We ran DFT (PBEsol) on Zr2CoSi2 [C2/m] (-0.75% uniaxial strain along [001]) and found that its density of states N(E) averaged over approximately E_F ± 0.2 eV is 0.701 states/eV per atom, its strain-induced change in total energy is 0.682 meV per atom and its uniaxial normal stress (compression negative) is -1.878 GPa.
We ran MVS on HfMnGaC [No. 187] (moments aligned ferromagnetically) and found that its density of states N(E) averaged over approximately E_F ± 0.2 eV is 0.458 states/eV per atom, its spin polarisation of the electronic states near the Fermi level is -1.94 % and its highest spin moment of any atom is 2.531 μ_B.
We ran DFT (r2SCAN) on rutile VO2 (+4.5% shear deformation between [001] and [100]) and found that its density of states N(E) averaged over approximately E_F ± 0.2 eV is 0.459 states/eV per atom, its spin polarisation of the electronic states near the Fermi level is 100 %, its highest spin moment of any atom is 0.952 μ_B, its strain-induced change in total energy is 8.063 meV per atom and its shear component of the stress tensor is 5.805 GPa.
When Nb6MnMg [No. 200] (with the lattice vectors of Nb6MnAl) is calculated with rMS-RPBEl (remark: doubtful), the density of states N(E) averaged over approximately E_F ± 0.2 eV is 0.614 states/eV per atom.
We ran OFR2 on Ta5W4 [No. 139] and found that its density of states N(E) averaged over approximately E_F ± 0.2 eV is 0.827 states/eV per atom.
When Ge2Ga2Se5 [P-3m1] is calculated with DFT (LDA), the density of states N(E) averaged over approximately E_F ± 0.2 eV is 0.211 states/eV per atom.
When PtBiSe [No. 31] (+2.25% shear deformation between [001] and [100]) is calculated with DFT (PBEsol), the density of states N(E) averaged over approximately E_F ± 0.2 eV is 0.533 states/eV per atom, the strain-induced change in total energy is 0.891 meV per atom and the shear component of the stress tensor is 0.539 GPa.
When Mo4IrRhCu2 [P4/mmm] is calculated with DFT (PBEsol), the density of states N(E) averaged over approximately E_F ± 0.2 eV is 1.135 states/eV per atom.
When Gd3Co2Zn [P4/mmm] (on the lattice of Lu3Co2Zn) is calculated with HISS, the density of states N(E) averaged over approximately E_F ± 0.2 eV is 0.495 states/eV per atom, the spin polarisation of the electronic states near the Fermi level is 14.12 % and the highest spin moment of any atom is 6.909 μ_B.
We ran DFT (PBEsol) on ScMnPd6 [No. 123] and found that its density of states N(E) averaged over approximately E_F ± 0.2 eV is 0.868 states/eV per atom, its spin polarisation of the electronic states near the Fermi level is 1.29 %, its highest spin moment of any atom is 3.806 μ_B, its E_MCA (positive: easy axis, negative: easy plane) is -0.009 meV per atom, its uniaxial magnetocrystalline anisotropy constant K_u (positive for easy axis) is -0.102 MJ/m³ and its orbital magnetic moment μ_L of the most magnetic species is 0.009 μ_B.
When TaFeGa5 [No. 123] (ε_biax = -2.25% in the (001) plane) is calculated with DFT (r2SCAN) (remark: doubtful: the k-mesh, or the interpolation on it, may be too coarse), the density of states N(E) averaged over approximately E_F ± 0.2 eV is 0.403 states/eV per atom.
We ran rMS-RPBEl on Sr4Al5Zn [No. 38] and found that its density of states N(E) averaged over approximately E_F ± 0.2 eV is 0.652 states/eV per atom.
When Ti2Ga3 [No. 63] is calculated with DFT (r2SCAN), the density of states N(E) averaged over approximately E_F ± 0.2 eV is 0.501 states/eV per atom.
When HgPb4Se4Te [I4mm] is calculated with hybrid DFT (HSE06), the density of states N(E) averaged over approximately E_F ± 0.2 eV is 0.024 states/eV per atom.
When Pt2Pd3Si4 [No. 156] (5 GPa) is calculated with PBEsol+SOC, the density of states N(E) averaged over approximately E_F ± 0.2 eV is 0.379 states/eV per atom.
When PtCuZn4 [C2/m] is calculated with r2SCAN+SOC, the density of states N(E) averaged over approximately E_F ± 0.2 eV is 0.289 states/eV per atom.
We ran DFT (PBEsol) on PtCuGaIn [No. 216] and found that its density of states N(E) averaged over approximately E_F ± 0.2 eV is 0.256 states/eV per atom, its ⟨v_F⟩ is 10.32 10⁵ m/s, its elastic stiffness coefficient c11 is 128.3 GPa, its elastic stiffness coefficient c12 is 141.7 GPa and its elastic stiffness coefficient c44 is -8.29 GPa.
We ran hybrid DFT (HSE06) on Hf4WC2N3 [No. 107] and found that its density of states N(E) averaged over approximately E_F ± 0.2 eV is 0.282 states/eV per atom.
When Nb2TiGeC4 [No. 156] is calculated with hybrid DFT (HSE06), the density of states N(E) averaged over approximately E_F ± 0.2 eV is 0.240 states/eV per atom.
When NpS2 [No. 129] is calculated with AM05, the density of states N(E) averaged over approximately E_F ± 0.2 eV is 1.903 states/eV per atom, the spin polarisation of the electronic states near the Fermi level is 83.97 % and the highest spin moment of any atom is 3.488 μ_B.
When V2Ni3 [No. 63] is calculated with DFT (r2SCAN), the density of states N(E) averaged over approximately E_F ± 0.2 eV is 0.824 states/eV per atom, the spin polarisation of the electronic states near the Fermi level is 7.56 %, the G_VRH is 74.18 GPa, the Young's modulus (Voigt–Reuss–Hill average) is 199.7 GPa, the highest spin moment of any atom is 0.738 μ_B and the VRH Poisson's ratio is 0.346.
We ran TASK on Ti3S4SeTe [P3m1] (at 2 GPa) and found that its density of states N(E) averaged over approximately E_F ± 0.2 eV is 0.275 states/eV per atom.
We ran MS-PBEl on Hf2NbSe3Te3 [No. 156] (ε_biax = +2% in the (0001) plane) and found that its density of states N(E) averaged over approximately E_F ± 0.2 eV is 0.445 states/eV per atom.
When Fe3Pt [No. 123] is calculated with WC, the density of states N(E) averaged over approximately E_F ± 0.2 eV is 0.979 states/eV per atom, the ⟨v_F⟩ is 2.538 10⁵ m/s, the spin polarisation of the electronic states near the Fermi level is -58.30 % and the highest spin moment of any atom is 2.806 μ_B. In experiments on Fe3Pt (Pm-3m), the ordered moment is 2.7 μB (for Fe).
When B20 MnSi [P213] (at 10 GPa) is calculated with DFT (PBEsol), the density of states N(E) averaged over approximately E_F ± 0.2 eV is 0.746 states/eV per atom, the spin polarisation of the electronic states near the Fermi level is -21.47 % and the highest spin moment of any atom is 0.846 μ_B. When MnSi (cubic B20, P213) at ambient pressure is measured, the ordered moment is 0.4 μB (for Mn, helimagnetic ordered state).
When HfTaSi [P-62m] is calculated with optPBE-vdW, the density of states N(E) averaged over approximately E_F ± 0.2 eV is 0.915 states/eV per atom.
We ran DFT (LDA) on SrPdPb3 [No. 107] (remark: doubtful) and found that its density of states N(E) averaged over approximately E_F ± 0.2 eV is 0.354 states/eV per atom.
When ScHfAu4Si2 [No. 38] (with the lattice vectors of ScHfPt4Si2) is calculated with DFT (PBEsol), the density of states N(E) averaged over approximately E_F ± 0.2 eV is 0.318 states/eV per atom, the G_VRH is 65.43 GPa, the Young's modulus (Voigt–Reuss–Hill average) is 179.4 GPa, the VRH Poisson's ratio is 0.371, the aggregate compressional wave velocity V_P is 4.743 km s⁻¹ and the aggregate shear-wave velocity V_S is 2.150 km s⁻¹.
We ran DFT (PBEsol) on CoB [No. 62] (ε_biax = +1.5% in the (100) plane) and found that its density of states N(E) averaged over approximately E_F ± 0.2 eV is 0.186 states/eV per atom, its strain-induced change in total energy is 5.401 meV per atom and its mean in-plane stress σ_∥ (positive = tensile) is 7.782 GPa.
When AlBiS [Cmc21] is calculated with vdW-DF, the density of states N(E) averaged over approximately E_F ± 0.2 eV is 0.145 states/eV per atom.
When Cr3Pd [Pm-3n] is calculated with hybrid DFT (HSE06), the density of states N(E) averaged over approximately E_F ± 0.2 eV is 0.845 states/eV per atom.
We ran r2SCAN+SOC on LaSn [No. 63] (+4.5% shear deformation between [100] and [010]) and found that its density of states N(E) averaged over approximately E_F ± 0.2 eV is 0.757 states/eV per atom and its ⟨v_F⟩ is 3.426 10⁵ m/s.